Simulation summary

Hf4C2N in C2/m was studied in r²SCAN, where its heat of formation equals -1.16 eV/atom.
Within r²SCAN, the Zr-Cu-Zn compound Zr5Cu16Zn3 in P-43m is found to have a heat of formation of -0.14 eV/atom.
Within r²SCAN, the Zr-Co-In compound Zr2Co2In in P4/mbm is found to have a heat of formation of -0.35 eV/atom.
Within r²SCAN+rVV10, Ba16Hf8S35 in P1 is found to have a heat of formation of -2.13 eV/atom.
RuIrSbTeS2 in P2_1 was studied in r²SCAN+rVV10, where its heat of formation equals -0.53 eV/atom.
Pm31CdN31S in Cm was studied in HSEsol, where its heat of formation equals -1.56 eV/atom.
TlInTeO6 in P321 was studied in HSE, where its heat of formation equals -1.08 eV/atom.
Within r²SCAN, NaTaO3 in R-3c is found to have a heat of formation of -2.90 eV/atom. Experiment gives NaTaO3 (orthorhombic perovskite, Pnma) a formation enthalpy of -1378 kJ/mol (powder, 298 K, oxide melt solution calorimetry with thermochemical cycle).